DFT results

Crystal  Symmetry  Case  Functional  Calculated band gap [eV]  experiment
hexagonal Mn5Si3  P63/mcm  -  GGA-PBE  0.00  band gap 0 eV (metallic, no gap)
rock-salt SnSb  -  uniaxial [001] strain of -1%  DFT-LDA  0.00  unstrained SnSb (alloy, R-3m): band gap 0 eV (metallic, no gap)
TiPdN2  #194  at the lattice parameters of CuTiN2  revPBE  0.00  -
ordered In0.25Ga0.25Al0.5P  #156  40% unlike-species pairs, P3m1 ordering  HSE  1.99  -